Computed values

Within r2SCAN meta-GGA, Na$_{2}$CdSe$_{2}$ (P3m1, No. 156) is found to have a volume of 25.1 Å³/atom. YCdGa (P63mc) was studied in r2SCAN meta-GGA, where its shear modulus equals 52.5 GPa and its Young's modulus equals 127 GPa. KAsO$_{3}$ (R$\bar{3}$, No. 148) was studied in r2SCAN meta-GGA, where its formation energy equals -1.67 eV/atom. UCoGa$_{5}$ (P4/mmm, No. 123) was studied in r2SCAN meta-GGA, where its volume equals 17.1 Å³/atom. In experiments on UCoGa5 (P4/mmm), the volume is 17.21 Å³/atom (diffraction). Ir$_{5}$In$_{12}$ (P4/mmm, No. 123) was studied in r2SCAN meta-GGA, where its net magnetic moment equals 0.00 μB/atom. Within PBEsol+DMFT at 600 K, Na4Fe3O8 (R-3m) (double counting: following, kelvin: 600) is found to have a magnetic ions' share of the states at the poorer edge of that gap of 45 %. Zn$_{3}$MoN$_{4}$ (Pmn2$_{1}$, No. 31) was studied in r2SCAN+D4, where its volume equals 12.0 Å³/atom. Experimentally, it has a volume of 12.33 Å³/atom (295 K, diffraction). Within r2SCAN meta-GGA, Ca$_{2}$LuOsO$_{6}$ (P2$_{1}$/c, No. 14) is found to have a volume of 12.5 Å³/atom.